| Compound | Space group | Case | Method | Remark | Result | experiment |
|---|---|---|---|---|---|---|
| Ag₂Cu₇ | C2/m | neutral interstitial nitrogen atom, simulation box of 27 atoms | r2SCAN+rVV10 | - | density of states within about 0.4 eV of the Fermi energy 0.276 states/eV per atom | - |
| Cr₂Pd₂Ag₃Au | Fmmm | - | r2SCAN | - | density of states within about 0.4 eV of the Fermi energy 0.494 states/eV per atom; near-E_F spin polarization 63.80 %; G_VRH 46.11 GPa; isotropic Young's modulus in the Voigt–Reuss–Hill (VRH) scheme 123.2 GPa; largest atomic spin magnetic moment 3.953 Bohr magnetons; enthalpy of mixing ΔH_mix from the P4/mmm end members CrPdAu₂ and CrPdAg₂ -12.20 meV per atom | - |
| Po | R-3m | (0001) surface, 12.6 Å film | PBEsol | - | E_surf 0.50 J/m² | - |
| CdPbP₂ | I4̄2d | - | MS-PBEl | - | cell volume per atom 27.5 A^3/atom | - |
| CaV₂O₅ | Pmmn | tantalum at the vanadium position, 1 in every 8 substituted | PBEsol | - | energy of substitution -0.21 eV | - |
| HfIn₂(0 1 0) surface | Cmmm | thickness t = 13.5 Å | HSE06 | - | density of states within about 0.2 eV of the Fermi energy 0.302 states/eV per atom | - |
| Fe₈Al₅ZnGe₂ | Amm2 | closely spaced impurity pair | PBEsol+DMFT | - | largest screened d-shell local moment in the paramagnetic phase 1.089 Bohr magnetons; largest instantaneous d-shell moment m_inst 1.928 Bohr magnetons | - |
| SrMgTiPt2 | I-4m2 | Ca substituting for Mg, 1 in 5 | HSE06 | - | density of states within about 0.4 eV of the Fermi energy 0.616 states/eV per atom | - |
| K2SiH6 | P-3m1 | - | MS1 | - | m_h* (harmonic average over directions) 1.090 m_0 | - |
| BaI₄(1 0 0) surface | P1̄ | thickness t = 11.5 Å | revTPSS | - | VBM depth below vacuum 6.09 eV | - |
| CsRbHCl | R3m | neutral cesium self-interstitial, simulation box of 28 atoms | r2SCAN | - | total spin moment per cell 1 Bohr magnetons; largest atomic spin magnetic moment 0.035 Bohr magnetons | - |
| NbMoSSe3 | Pmm2 | neutral Mo-on-Nb antisite (next to 6 Se), 24-atom cell, from the pure elements | MACE-MPA-0 (machine-learned potential) | doubtful: it includes the strain energy of another functional's geometry | E_form 0.52 eV | - |
| MgCd3SSe3 | Cm | - | PBEsol+D3(BJ) | - | theoretical lowest direct band-gap energy E_dir 0.933 eV | - |
| Pd₄Co₃CuO₈ | R3̄m | - | PBEsol | - | net magnetic moment μ 0.10 μB per atom | - |
| Hf₂VPtSe₆Te₂ | Pm | - | rev-vdW-DF2 | - | E_f -0.79 eV per atom | - |
| TaPt₅ | - | thin (110)-oriented layer, roughly 14 Å in thickness, a {311} face of the cubic parent, outermost platinum substituted with nickel | HSE06 | - | density of states within about 0.2 eV of the Fermi energy 0.444 states/eV per atom | - |
| Zr₂VSe₆ | - | neutral vanadium on the zirconium site in a sheet, simulation box of 36 atoms | HSE06 | doubtful: the cells may be in different spin or electronic states, so their differences needn't come from the stated change | density of states within about 0.4 eV of the Fermi energy 0.183 states/eV per atom; near-E_F spin polarization 41.19 %; total spin moment per cell 5.619 Bohr magnetons; largest atomic spin magnetic moment 1.799 Bohr magnetons | - |
| Al₆C₃N₂ | R3̄m | chromium at the aluminum position (next to 3 C), 1 in every 18 substituted | GAM | doubtful: it includes the strain energy of another functional's geometry | energy of substitution 0.79 eV | - |
| InBiO₂(101̄0) surface | P6₃/mmc | thickness t = 5.8 Å | PBEsol | - | E_surf 0.64 J/m² | - |
| KGaH₂(0 0 1) surface | Cmcm | thickness t = 4.5 Å | HISS | - | electron affinity (EA) 1.55 eV | - |
| Pt4NiAlCo4 | Cmmm | - | EAM (force field) | - | cell volume per atom 12.9 A^3/atom | - |
| BiSeI (bismuth selenoiodide) | P2₁/m | tin at the bismuth position, 25% Sn-doped | optB88-vdW | - | theoretical largest spacing between adjacent energy levels near the Fermi level 0.664 eV; theoretical E_gap (HOMO-LUMO) 0.000 eV | undoped BiSeI (Pnma): band gap 1.29 eV (powder, diffuse reflectance) |
| MgHg₃S₃Se(112̄0) surface | R3m | thickness t = 4.2 Å | PBEsol | - | VBM depth below vacuum 5.68 eV | - |
| W₃MoS₃Te₅ | P1 | neutral interstitial hydrogen atom, 24-atom simulation cell, with respect to the elemental phases | HSE06 | doubtful: it includes the strain energy of another functional's geometry | E_form 0.99 eV | - |